* orthorhombic RhMnSi (space group No. 62): DFT-PBE volume 13.8 Å³ per atom
* rhombohedral CaTlI3 (space group No. 161): DFT-PBE volume 45.0 Å³ per atom
* monoclinic SnI4 (space group No. 13): r²SCAN+rVV10 volume 40.1 Å³ per atom [measured: SnI4 (Pa-3): volume 46.07 Å³/atom (diffraction)]
* triclinic ZrFeF6 (space group No. 2): r²SCAN+U volume 15.4 Å³ per atom